| Formula | Space group | Theory | V/N [Å³ per atom] | experimental value |
|---|---|---|---|---|
| Ba3Ca3InBiO2 | P-4m2 | DFT (LDA) | 25.9 | - |
| bct Sn | I4/mmm, tetragonal | rev-vdW-DF2 | 27.7 | volume 29.51 Å³/atom (diffraction) |